Within r2SCAN, MnTa2NbS6 in P-1 is found to have a heat of formation of -1.2 eV per atom.

Within rev-vdW-DF2, rhombohedral Li₃(O₂)F in R-3c, rhombohedral is found to have a heat of formation of -2.0 eV per atom.

orthorhombic Ba₂Gd₂Cu₂Ti₂O₁₁ in Pmc2₁, orthorhombic was studied in r2SCAN+U, where its heat of formation equals -3.0 eV per atom.

Na2TlBi in Fm-3m was studied in r2SCAN+rVV10, where its heat of formation equals -0.4 eV per atom.

Rb3Ta3O6(BO3)2 in P-62m was studied in r2SCAN, where its heat of formation equals -2.9 eV per atom.

monoclinic strontium orthosilicate (Sr₂SiO₄) in P2₁/c, monoclinic was studied in r2SCAN, where its heat of formation equals -3.3 eV per atom. Measurements on Sr2SiO4 (phase not stated) find a formation enthalpy of -2304.5 kJ/mol (298 K).

tetragonal IrGa₃ in P4₂/mnm, tetragonal was studied in r2SCAN, where its heat of formation equals -0.4 eV per atom. Experimentally, it has a formation enthalpy of -165 kJ/mol (298 K, direct synthesis calorimetry).

orthorhombic CaCu₂O₂ in Pnma, orthorhombic was studied in r2SCAN+U, where its heat of formation equals -1.6 eV per atom.

Within r2SCAN, cubic Nb₁₂CdSb₃ in Fm-3, cubic is found to have a heat of formation of -0.2 eV per atom.

Within r2SCAN, monoclinic Ag₃CrO₄ in C2, monoclinic is found to have a heat of formation of -0.9 eV per atom.

orthorhombic Al₇B₁₂ in Immm, orthorhombic (no spin) was studied in r2SCAN, where its heat of formation equals 0.0 eV per atom.

Within r2SCAN+D4, monoclinic Sb₄As₂Te₃ in C2, monoclinic is found to have a heat of formation of 0.0 eV per atom.

Within r2SCAN, trigonal Lu₄Cu₃ZnSn₄ in P3m1, trigonal is found to have a heat of formation of -0.6 eV per atom.

tetragonal Mg₃Hf₂TiPt₆ in I4/mmm, tetragonal was studied in r2SCAN, where its heat of formation equals -1.0 eV per atom.

Within r2SCAN, trigonal LaAl₃N₄ in P3₁21, trigonal is found to have a heat of formation of -1.5 eV per atom.

trigonal Mn₃FeCrS₅ in P3m1, trigonal was studied in r2SCAN, where its heat of formation equals -0.9 eV per atom.

L12 HfPt₃ in Pm-3m, cubic was studied in r2SCAN, where its heat of formation equals -1.1 eV per atom. Measurements on HfPt3 (P63/mmc) find a formation enthalpy of -513 kJ/mol (298 K).

tetragonal ordered Hg₀.₅Zn₀.₅S in I-42d, tetragonal was studied in HSE06+D3, where its heat of formation equals -0.6 eV per atom.

LaCu2Sn2 in P4/nmm was studied in r2SCAN, where its heat of formation equals -0.5 eV per atom.

Within r2SCAN, Hf3V4N8 in P63/mmc is found to have a heat of formation of -1.5 eV per atom.

ZrC7 in P-43m was studied in r2SCAN, where its heat of formation equals 1.5 eV per atom.

orthorhombic Sc₃TiRh₄AsTe₃ in I222, orthorhombic was studied in r2SCAN+rVV10, where its heat of formation equals -1.1 eV per atom.

Within r2SCAN, tetragonal ordered AuHg₀.₇₅Zn₀.₂₅ in P4/mmm, tetragonal is found to have a heat of formation of 0.0 eV per atom.

monoclinic MoReGe₃As in Cm, monoclinic was studied in r2SCAN, where its heat of formation equals -0.1 eV per atom.

Within r2SCAN, K2LiSi4As5Te2 in Cmc21 is found to have a heat of formation of -0.4 eV per atom.

monoclinic MgAl₂Ti₃O₁₀ in Cm, monoclinic was studied in r2SCAN, where its heat of formation equals -3.3 eV per atom.

Within r2SCAN, rhombohedral MnGe₅Te₆Se in R3m, rhombohedral is found to have a heat of formation of -0.1 eV per atom.

Within r2SCAN, Fe5Al3 in Im-3m is found to have a heat of formation of -0.1 eV per atom.

trigonal Bi₂Ta₃Nb₃S₁₂ in P321, trigonal was studied in HSE06, where its heat of formation equals -1.1 eV per atom.

tetragonal AgInSiTe₄ in I-4, tetragonal was studied in r2SCAN, where its heat of formation equals -0.3 eV per atom.

monoclinic lutetium tungstate (Lu₂W₃O₁₂) in C2/c, monoclinic was studied in r2SCANh, where its heat of formation equals -2.8 eV per atom.

Within r2SCAN, cubic Mg₆P₃N in Ia-3, cubic is found to have a heat of formation of -0.7 eV per atom.